Ba4Ir3O10 (P21/c): theory against experiment

Volume: calculated: r2SCAN meta-GGA 15 Å³/atom | expt.: 15.01 Å³/atom (diffraction)
Curie-Weiss temperature: calculated: r2SCAN meta-GGA 73 K | expt.: -766 K (single crystal, along a, fit 100-350 K)